DFT results

When YSi2 [P6/mmm] is calculated with r²SCAN, the heat of formation is -0.6 eV per atom.

When AlGeSiO₆ [P2] (biaxially strained by -1.6% in the (001) plane) is calculated with LDA, the cell volume per atom is 16 Å³/atom.

When LaPt₅ [P6/mmm] (-1.6% [11̄00] uniaxial strain) is calculated with GGA-PBEsol, the cell volume per atom is 18 Å³/atom. In experiments on unstrained LaPt5 (P6/mmm), the volume is 18.42 Å³/atom (diffraction).

When a 2D sheet of PbTiBr₆ (uniaxial strain εxx = +3.2%, x ∥ shortest lattice vector) is calculated with LDA, the mean nearest-neighbor separation is 2.540 Å, the thickness d from the bottommost to the topmost atom is 3.012 Å, the smallest first-neighbour distance of titanium is 2.480 Å, the first-shell Ti bond distance (max.) is 2.500 Å and the resulting in-plane strain in the transverse direction is -2.297 %.

We ran GGA-PBE on rhombohedral CsGeBr3 [R3m] (+2% biaxial strain in the (0001) plane, other dimensions held) and found that its ΔE vs. the undeformed cell is 1.744 meV/atom and its mean in-plane normal stress in the tension-positive convention is 0.370 GPa.

When ordered Hf₀.₅Ti₀.₅Si₂ [F222] (+2% [001] uniaxial strain) is calculated with GGA-PBE, the first-shell Si bond distance (max.) is 3.328 Å and the average transverse strain is -0.299 %.

We ran PET-OMat-S (machine-learned potential) on SrPbRu₂O₆ [Fm3̄m] and found that its cell volume per atom is 13 Å³/atom.

When high quartz (silica) is calculated with GW (G0W0@PBE), the theoretical band gap is 8.6 eV. As measured, SiO2 (phase not stated) has a band gap of 9.0 eV (indirect).